Simulation summary

With MACE-MPA-0+D3(BJ) (machine-learned potential), we obtain for TlAgS₂ [P4̄m2, #115] a lowest optical phonon at the zone centre (negative if imaginary) of 34.74 cm⁻¹. Calculations on TiSi4C5 [R3m] with DFT (r2SCAN) yield a lowest optical phonon at the zone centre (negative if imaginary) of 100.8 cm⁻¹, a mean lattice thermal conductivity at 300 K of 138.7 W/(m K), a lattice thermal conductivity across the c axis at 300 K of 187.7 W/(m K) and a mean lattice thermal conductivity at 300 K with a single isotope of each element of 158.5 W/(m K). Calculations on GaV₅ [Cmmm, #65] with DFT (r2SCAN) yield a lowest optical phonon at the zone centre (negative if imaginary) of 135.6 cm⁻¹. With PET-OMat-S (machine-learned potential), we obtain for Cu₂PbSrAs₂ [P3̄m1, #164] (using the SrBaCu₂As₂ cell parameters) a lowest optical phonon at the zone centre (negative if imaginary) of 32.15 cm⁻¹. Calculations on SnAuLa [P6₃mc, #186] (-2% biaxial strain parallel to (0001)) with DFT (r2SCAN) yield a lowest optical phonon at the zone centre (negative if imaginary) of 51.80 cm⁻¹. Calculations on CsCl-type MgAu (+2.25% biaxial strain parallel to (001)) with EAM (force field) yield a lowest optical phonon at the zone centre (negative if imaginary) of 240.1 cm⁻¹. Calculations on Ruddlesden-Popper TiSr₂O₄ [I4/mmm, #139] (under +3.6% shear between [110] and [001]) with DFT-PBEsol yield a lowest optical phonon at the zone centre (negative if imaginary) of 112.6 cm⁻¹, a mean electronic relative permittivity of 5.033 and a long-wavelength refractive index (mean over directions) of 2.244. When unstrained TiSr2O4 (I4/mmm) is measured, the electronic permittivity is 4.5 (powder, infrared reflectivity fit). With HSEsol, we obtain for Ag₂RuSc₃ [P4/mmm, #123] (under uniaxial strain of +1% in the [001] direction) a lowest optical phonon at the zone centre (negative if imaginary) of 78.85 cm⁻¹. With DFT-PBEsol, we obtain for Ag3NbSeTe3 [R3m] a lowest optical phonon at the zone centre (negative if imaginary) of 31.21 cm⁻¹. With DFT (r2SCAN), we obtain for ZnCd2Al2S6 [P1] (on the lattice of ZnCd2Al2Se6) a lowest optical phonon at the zone centre (negative if imaginary) of 52.11 cm⁻¹, a mean electronic relative permittivity of 4.650 and a long-wavelength refractive index (mean over directions) of 2.156. With hybrid DFT (HSE06), we obtain for SrYAl4 [F-43m] (+1% biaxial strain in the (110) plane, other dimensions held) a lowest optical phonon at the zone centre (negative if imaginary) of 137.7 cm⁻¹. Calculations on Ir₃Ti [P6₃/mmc, #194] with DFT-PBEsol yield a lowest optical phonon at the zone centre (negative if imaginary) of 99.84 cm⁻¹, a resistivity from phonons at 300 K (in the basal plane) of 37.15 μΩ cm, a resistivity from phonons at 300 K (along c) of 34.23 μΩ cm, an electron-phonon coupling constant λ of 0.863 and an electrons' mean free path at 300 K of 4.159 nm. Calculations on Pt [R3̄m, #166] with SOGGA yield a lowest optical phonon at the zone centre (negative if imaginary) of 27.51 cm⁻¹. Calculations on hcp Ru [P6₃/mmc, #194] (under uniaxial strain of +2% in the [11̄00] direction) with GFN1-xTB (tight binding) yield a lowest optical phonon at the zone centre (negative if imaginary) of 152.0 cm⁻¹. With PET-OMAD-S (machine-learned potential), we obtain for Cu₄RhW [F4̄3m, #216] a lowest optical phonon at the zone centre (negative if imaginary) of 89.51 cm⁻¹. Calculations on MnNb₃Ta₂ [R3̄m, #166] with DFT-PBEsol yield a lowest optical phonon at the zone centre (negative if imaginary) of 99.40 cm⁻¹. Calculations on YMgNO [Pmc2₁, #26] with BEEF-vdW yield a lowest optical phonon at the zone centre (negative if imaginary) of 104.6 cm⁻¹. With PET-OMAD-S (machine-learned potential), we obtain for zinc-blende SiGe (under uniaxial strain of +2.4% in the [001] direction) a lowest optical phonon at the zone centre (negative if imaginary) of 397.8 cm⁻¹. With DFT (r2SCAN), we obtain for IrTaHf₂ [P4/mmm, #123] (using the Hf₂TaNi cell parameters) a lowest optical phonon at the zone centre (negative if imaginary) of 101.8 cm⁻¹. Calculations on Hg₃La₂Ca [P4/mmm, #123] with PET-OMAD-S (machine-learned potential) yield a lowest optical phonon at the zone centre (negative if imaginary) of 41.66 cm⁻¹. With HSE06+D3(BJ), we obtain for Ga₂AlInTeSe₃ [Cm, #8] a lowest optical phonon at the zone centre (negative if imaginary) of 48.04 cm⁻¹. Calculations on Hf₄AsSnN₂ [P6̄m2, #187] with PET-OMat-S (machine-learned potential) yield a lowest optical phonon at the zone centre (negative if imaginary) of 66.57 cm⁻¹. With DFT (r2SCAN), we obtain for GaAlTe₃ [Cc, #9] (+1% biaxial strain parallel to (100)) a lowest optical phonon at the zone centre (negative if imaginary) of 36.75 cm⁻¹. Calculations on Al₂CuHf [P4/mmm, #123] with hybrid DFT (HSE06) yield a lowest optical phonon at the zone centre (negative if imaginary) of 106.6 cm⁻¹. With rVV10, we obtain for SnBa₂I₆ [C2/m, #12] (using the Sr₂SnI₆ cell parameters) a lowest optical phonon at the zone centre (negative if imaginary) of 26.47 cm⁻¹. Calculations on Au₂YSi₂ [I4/mmm, #139] (using the YFe₂Si₂ cell parameters) with vdW-DF3-opt2 yield a lowest optical phonon at the zone centre (negative if imaginary) of 99.91 cm⁻¹. With PET-OMAD-S (machine-learned potential), we obtain for Bi₂Sc₃S [Immm, #71] a lowest optical phonon at the zone centre (negative if imaginary) of 23.82 cm⁻¹. Calculations on NiFe₂W [P4/mmm, #123] (at p = 5 GPa) with DFT-PBEsol yield a lowest optical phonon at the zone centre (negative if imaginary) of 155.4 cm⁻¹. With DFT-PBEsol, we obtain for MgCs₂I₂Cl₂ [I4/mmm, #139] a lowest optical phonon at the zone centre (negative if imaginary) of 35.61 cm⁻¹, a mean electronic relative permittivity of 3.284, a long-wavelength refractive index (mean over directions) of 1.812 and a birefringence (extraordinary less ordinary index) of 0.012. With rVV10, we obtain for C₅As₄ [R3c, #161] a lowest optical phonon at the zone centre (negative if imaginary) of 20.83 cm⁻¹. With r2SCAN+D3(BJ)-ATM, we obtain for Ta₂LuK₃O₈ [P3̄m1, #164] a lowest optical phonon at the zone centre (negative if imaginary) of -32.22 cm⁻¹, a mean electronic relative permittivity of 3.041, a long-wavelength refractive index (mean over directions) of 1.744 and a birefringence (extraordinary less ordinary index) of 0.038. Calculations on AlPOSe₃ [P1, #1] with MACE-MPA-0+D3(BJ) (machine-learned potential) yield a lowest optical phonon at the zone centre (negative if imaginary) of 54.99 cm⁻¹.